Simulation summary

Crystal, Symmetry, System, experimental value, Method, Remark, Result
tetragonal Ga₂TeSe₂, #109, (100)-oriented surface, -, r²SCAN+rVV10, -, surface energy 0.6 J/m²
sellaite (magnesium fluoride), -, (110)-oriented surface, -, DFT-r2SCAN, -, ionization potential 9.3 eV
awaruite (FeNi₃), -, "j: 0.3, double counting: fixed, bands: r2scan, kelvin: 600", -, "r²SCAN+DMFT at 600 K with J = 0.3 eV and a fixed double counting, paramagnetic, with an assumed rate for phonons", with mostly assumed scattering, paramagnet's resistivity at 600 K by DMFT 29 μΩ cm
orthorhombic CuInTeS, #24, -, -, HSE06+D3, -, theoretical least direct gap 1.01 eV; theoretical band gap with spin-orbit coupling 0.87 eV; density 5.71 g/cm³; energy above competing phases 44 meV/atom
tetragonal Al₂GeTe, #122, (101)-oriented surface, -, r²SCAN+rVV10, may be polar, surface energy 0.9 J/m²
monoclinic strontium aluminate, #11, (010)-oriented surface, -, DFT-r2SCAN, -, surface energy 0.9 J/m²
bcc tungsten, -, -, volume = 15.85 Å³/atom (diffraction), DFT-r2SCAN, -, volume 16 Å³ per atom
Sc2Mg2Hf, I4/mmm, -, -, DFT-r2SCAN, -, bulk modulus 57 GPa